Simulation summary

AgScAu₂Si₂ [Amm2, No. 38]
functional: HSE03
cell volume per atom: 18 Å³ per atom

Nb2C [P-3m1], -1.2% uniaxial strain along [0001]
functional: MS1
cell volume per atom: 14 Å³ per atom

SrCuSn₂Si [I4mm, No. 107]
functional: r2SCAN+rVV10
cell volume per atom: 23 Å³ per atom

SnPt2Se6 [P-3m1], +0.5% biaxial strain in the (0001) plane
functional: r2SCAN+D3(BJ)
cell volume per atom: 23 Å³ per atom

Cu₂InGaSe₄ [I4̄, No. 82]
functional: DFT-PBEsol
cell volume per atom: 23 Å³ per atom

InSb-IV [Cmcm, No. 63], +1.2% [001] uniaxial strain
functional: r2SCAN-L
cell volume per atom: 29 Å³ per atom
experiment: unstrained InSb (F-43m): volume 33.85 Å³/atom (diffraction)

ordered Sn₀.₁Ge₀.₃Si₀.₆ [I4̄m2, No. 119]
functional: DFT-r2SCAN
cell volume per atom: 22 Å³ per atom

Co2Sn3Ge [Pn-3m]
functional: SevenNet-0 (machine-learned potential)
cell volume per atom: 19 Å³ per atom

In₃AlNP₃ [Cm, No. 8]
functional: DFT-r2SCAN
cell volume per atom: 21 Å³ per atom

BC8 Si, P = 2 GPa
functional: GFN1-xTB (tight binding)
cell volume per atom: 20 Å³ per atom
experiment: Si (Ia-3) at ambient pressure: volume 18.26 Å³/atom (diffraction)

TaV₂ Laves phase [Fd3̄m, No. 227]
functional: DFT-HSE06
cell volume per atom: 15 Å³ per atom
experiment: volume 15.29 Å³/atom (diffraction)

Hf₈Rh₂AgAu [I4/mmm, No. 139]
functional: r2SCAN-L
cell volume per atom: 20 Å³ per atom

MgHg₂Cd₂S₅ [Imm2, No. 44]
functional: DFT-HSE06
cell volume per atom: 25 Å³ per atom

HfS₂ [C2/m, No. 12]
functional: SCAN+rVV10
cell volume per atom: 22 Å³ per atom

ZnSbSe [Pmn2₁, No. 31]
functional: DFT (LDA)
cell volume per atom: 22 Å³ per atom

Ta₃TiW₂C₃ [P3m1, No. 156]
functional: DFT-r2SCAN
cell volume per atom: 13 Å³ per atom

TlYTe₂ [R3m, No. 160]
functional: r2SCAN+rVV10
cell volume per atom: 35 Å³ per atom

PdCuSn₂ [Fm3̄m, No. 225]
functional: rSCAN
cell volume per atom: 19 Å³ per atom

Y2AlN3 [Immm]
functional: DFT-r2SCAN
cell volume per atom: 13 Å³ per atom

wurtzite ZnTe [P63mc], +0.75% uniaxial strain along [11-20]
functional: PET-OMat-S (machine-learned potential)
cell volume per atom: 30 Å³ per atom
experiment: unstrained ZnTe (P63mc): volume 27.59 Å³/atom (diffraction)

Cs₂OsO₂F₄ [C2/m, No. 12], +1.2% [001] uniaxial strain
functional: DFT-PBEsol
cell volume per atom: 19 Å³ per atom

NbRuRhCu [Pmmm, No. 47]
functional: HSEsol
cell volume per atom: 14 Å³ per atom

Zr₂N [I4₁/amd, No. 141]
functional: TM
cell volume per atom: 16 Å³ per atom

Zn2SnSiAs4 [I-42m], at 1 GPa
functional: DFT (LDA)
cell volume per atom: 22 Å³ per atom

Li₃Zn [P6₃/mmc, No. 194]
functional: DFT-r2SCAN
cell volume per atom: 17 Å³ per atom

Pb4Ge3Sn [P3m1]
functional: vdW-DF2
cell volume per atom: 39 Å³ per atom

SnZrCl₆ [R3̄, No. 148], +0.8% [0001] uniaxial strain
functional: DFT-PBEsol
cell volume per atom: 27 Å³ per atom

B₃NP₂ [Imm2, No. 44]
functional: DFT-PBEsol
cell volume per atom: 10 Å³ per atom

CuO [Pnma, No. 62]
functional: DFT (LDA)
cell volume per atom: 9 Å³ per atom
experiment: CuO (C2/c): volume 10.13 Å³/atom (diffraction)

AgMnInS₃ [P1, No. 1]
functional: DFT-r2SCAN
cell volume per atom: 24 Å³ per atom

RbCdIrBr₄Cl₂ [C2, No. 5]
functional: TM
cell volume per atom: 32 Å³ per atom

CaLaIr₂ [Fm3̄m, No. 225]
functional: HSE12s+SOC
cell volume per atom: 21 Å³ per atom